DFT results

cubic zirconium oxide (Fm-3m) / HSE06@PBE / calculated band gap: 5.3 eV; vs experiment: band gap = 5.8 eV (cubic fluorite, indirect)
NiZr2 (I4/mcm), at 4.5 GPa / PW91 / cell volume per atom: 18 A^3/atom; vs experiment: NiZr2 (I4/mcm) at ambient pressure: volume = 18.47 Å³/atom (diffraction)
Ti3SrBa2O9 (Cm), +1.5% biaxial strain in the (001) plane / rigid-ion Morse (force field) (remark: doubtful) / strain energy per atom: 3.728 meV atom⁻¹ / mean in-plane normal stress in the tension-positive convention: 3.103 GPa
Ru2Co2PtSi10 (R3m) / DFT (PBEsol) / cell volume per atom: 14 A^3/atom